First-principles data

formula	symmetry	expt.	theory	result
AlN	Fm-3m	AlN (P63mc): shear modulus 135 GPa (isotropic average of measured elastic constants), Young's modulus 308 GPa (298 K)	LDA	G_VRH 239.6 GPa; Hill-averaged Young's modulus 557.8 GPa; elastic stiffness constant C11 483.5 GPa; elastic stiffness constant C12 173.3 GPa; elastic stiffness constant C44 320.7 GPa; highest Γ-point phonon frequency of the simulation cell 731.5 cm⁻¹
Nb2Zr2CN	P4mm	-	PET-MAD-S 1.6 (machine-learned potential)	G_VRH 83.61 GPa; Hill-averaged Young's modulus 214.3 GPa; elastic stiffness constant C11 270.0 GPa; elastic stiffness constant C12 116.6 GPa; elastic stiffness constant C13 106.1 GPa; elastic stiffness constant C33 274.5 GPa
ordered NaI0.25Cl0.75	Pm-3m	-	PBEsol	G_VRH 12.43 GPa; Hill-averaged Young's modulus 31.39 GPa; highest Γ-point phonon frequency of the simulation cell 231.6 cm⁻¹; NaCl–NaI mixing energy (Fm-3m endmembers as reference) 54.31 meV atom⁻¹; VRH Poisson's ratio 0.262; longitudinal wave speed cL in a polycrystal 3.804 km/s
ordered Zn0.5Hg0.5Se0.5Te0.5	R3m	-	PBEsol	G_VRH 17.06 GPa; Hill-averaged Young's modulus 45.79 GPa; elastic stiffness constant C11 70.67 GPa; elastic stiffness constant C12 34.48 GPa; elastic stiffness constant C13 34.66 GPa; elastic stiffness constant C33 88.85 GPa